First-principles data

According to revPBE, NdTe2 (P4/nmm, tetragonal) has a volume of 31.8 Å³/atom. Experimentally, it has a volume of 29.30 Å³/atom (diffraction). At the rVV10 level, AlI3 (P21/c, monoclinic) shows a volume of 40.6 Å³/atom. In the lab, it shows a volume of 41.17 Å³/atom (diffraction). According to vdW-DF3-opt2, Cs2MgGe3Se8 (P212121) has a volume of 30.4 Å³/atom. Experiment gives it a volume of 30.95 Å³/atom (293 K, diffraction). At the PBE0 level, GeK4P4S12 (C2/c, monoclinic) shows a volume of 28.3 Å³/atom. When GeK4P4S12 (C2/c) is measured, the volume is 25.91 Å³/atom (293 K, diffraction). At the BLYP level, CdNa2S4Sn (C2, monoclinic) shows a volume of 29.0 Å³/atom. According to MS2, B6Ca (Pm-3m, cubic) has a volume of 10.1 Å³/atom. As measured, it has a volume of 10.17 Å³/atom (diffraction). At the DFT-HSE06 level, BrCsI2Pb (Pnma, orthorhombic) shows a volume of 46.5 Å³/atom. Measurements on BrCsI2Pb (P21/m) find a volume of 48.16 Å³/atom (295 K, diffraction). At the r2SCAN+D4 level, NbCo3 (P63mc) shows a volume of 12.4 Å³/atom. According to DFT-r2SCAN, BiIO4 (Pca21, orthorhombic) has a volume of 15.1 Å³/atom. In experiments on BiIO4 (Pca21), the volume is 14.96 Å³/atom (296 K, diffraction). According to B3LYP, Ga2S5Sn2 (Pna21, orthorhombic) has a volume of 26.7 Å³/atom. Experiment gives it a volume of 23.33 Å³/atom (diffraction). At the LAK level, BaSO4 (Pnma) shows a volume of 14.7 Å³/atom. As measured, it has a volume of 14.44 Å³/atom (293 K, diffraction). According to DFT-PBE, mixed-valence perovskite AuCl3Cs has a volume of 32.9 Å³/atom. As measured, it has a volume of 30.49 Å³/atom (diffraction). According to rVV10, CsDyZnTe3 (Cmcm) has a volume of 36.4 Å³/atom. Experiment gives it a volume of 35.46 Å³/atom (153 K, diffraction). At the B3LYP level, red lead (O4Pb3) shows a volume of 19.9 Å³/atom. As measured, it has a volume of 18.20 Å³/atom (293 K, diffraction). According to SCAN, Au2Sc (I4/mmm, tetragonal) has a volume of 17.9 Å³/atom. According to DFT-r2SCAN, In2Na2S6Si (Cc, monoclinic) has a volume of 25.3 Å³/atom. Experimentally, it has a volume of 24.43 Å³/atom (293 K, diffraction). At the HSE06+D3 level, spinel FeCr2S4 (Fd-3m) (remark: D3 may have made this false) shows a volume of 17.7 Å³/atom. Experiment gives it a volume of 17.83 Å³/atom (diffraction). At the PBE0 level, BaNd2O5Zn (I4/mcm, tetragonal) shows a volume of 14.7 Å³/atom. In the lab, BaNd2O5Zn (I4/mcm) shows a volume of 14.72 Å³/atom (diffraction). According to revPBE, Cl2MoO (C2/m, monoclinic) (remark: it relaxed far from the starting structure) has a volume of 26.7 Å³/atom. According to DFT (LDA), rhombohedral F3Ti has a volume of 14.2 Å³/atom. As measured, it has a volume of 14.53 Å³/atom (diffraction). According to AM05, filled skutterudite Fe4P12Pr has a volume of 13.5 Å³/atom. Measurements on Fe4P12Pr (Im-3) find a volume of 14.03 Å³/atom (diffraction). According to vdW-DF3-opt2, rock-salt NNb has a volume of 10.7 Å³/atom. In the lab, NNb (Fm-3m) shows a volume of 10.47 Å³/atom (diffraction). At the r2SCAN+D4 level, tetragonal BaO2 shows a volume of 16.5 Å³/atom. Experimentally, BaO2 (I4/mmm) has a volume of 16.52 Å³/atom (diffraction). According to HSEsol, orthorhombic BaBr2 (Pnma) has a volume of 33.0 Å³/atom. As measured, it has a volume of 33.90 Å³/atom (diffraction).